Calculated properties

| Crystal | Symmetry | System | Theory | Remark | Result | expt. |
|---|---|---|---|---|---|---|
| ordered SnS₀.₂Se₀.₄Te₀.₄ | R3m | - | r2SCAN | - | density 5.917 g/cm³; mean nearest-neighbor separation 2.936 Å; cell parameter a 4.315 Å; length of lattice vector c 54.23 Å; avg. NN distance at the Sn site (6 neighbors) 3.088 Å | - |
| TiTaMoRh | F-43m | - | MVS | doubtful | density of electronic states g(E) within roughly 0.2 eV on either side of the Fermi level 0.441 states/eV per atom | - |
| Pt₃Zn₂Sb | P3̄m1 | keeping the Rh₃Zn₂Sb lattice | OFR2 | - | density of electronic states g(E) within roughly 0.2 eV on either side of the Fermi level 0.345 states/eV per atom | - |
| CaPbCl₂I₂ | P1̄ | - | r2SCAN+rVV10 | - | S-wave velocity of the polycrystalline material 1.064 km s⁻¹; Debye temperature from elastic constants 108.1 K | - |
| stibnite Sb₂S₃ | Pnma | +4.5% isotropic strain within the (001) plane | r2SCAN+D3(BJ) | - | atomic volume 26 Å3/atom | unstrained Sb2S3 (Pnma): volume 24.25 Å³/atom (diffraction) |
| Cu₂InBTe₂Se₂ | P1 | - | optB88-vdW | - | calculated lowest direct bandgap 0.518 eV | - |
| Pt3Cu | I4/mmm | - | r2SCAN | - | ρ(300 K) 24 μΩ·cm | - |
| CaCuAl₄Ge₂ | R3̄m | - | r2SCAN | - | atomic volume 19 Å3/atom | - |
| MoIr | P4/mmm | - | PBEsol | - | Debye temperature from elastic constants 466.8 K | - |
| Zr₂MoIn | P4/mmm | - | PBEsol | - | ρ(300 K) 34 μΩ·cm | - |
| K₂MgSnTe₄ | I4̄2m | - | HSE06 | - | calculated lowest direct bandgap 1.881 eV | - |
| BaBiO₂Cl | I4mm | - | B3PW91 | - | calculated energy gap 3.3 eV | BaBiO2Cl (Cmcm): band gap 3.71 eV (powder, UV-vis diffuse reflectance) |
| AuNi₂Zn | I4̄m2 | - | r2SCAN | - | ΔEf -0.1 eV atom⁻¹ | - |
| Rb₂KTlI₄ | P2/m | - | HSE06 | - | ΔEf -1.5 eV atom⁻¹ | - |
| BeAg₂SnTe₃Se | P1 | - | MACE-MPA-0 (machine-learned potential) | - | ΔEf -0.3 eV atom⁻¹ | - |
| BaNiAs2 | Cmcm | - | HSE06 | without LO-TO splitting | ω_max(Γ) 226 cm^-1 | - |